{"formula": "cubic perovskite barium metastannate", "case": "+0.5% axial strain in the [001] direction", "experiment": "unstrained BaSnO3 (Pm-3m): volume 13.87 Å³/atom (diffraction)", "xc": "DFT-r2SCAN", "mean atomic volume [Å³ per atom]": 14.2}
{"formula": "ZnGaS2Cl", "sg": "P2/m", "case": "at 1.5 GPa", "xc": "DFT-PBE", "lattice parameter a [Å]": 4.019, "cell length b [Å]": 3.500, "c [Å]": 7.397, "density [g/cm^3]": 3.811, "mean nearest-neighbour (NN) spacing [Å]": 2.394, "shortest Cl nearest-neighbour distance [Å]": 2.665}
{"formula": "Sn15C", "sg": "Amm2", "xc": "SevenNet-0 (machine-learned potential)", "mean atomic volume [Å³ per atom]": 33.8}
{"formula": "Ni3PdSi4", "sg": "Pm", "case": "-2.4% uniaxial strain along [010]", "xc": "GFN1-xTB (tight binding)", "remark": "doubtful: it relaxed to a cell whose proportions differ from the given one's by over 8%", "elastic strain energy [meV/atom]": 1.822, "uniaxial normal stress (compression negative) [GPa]": -1.438}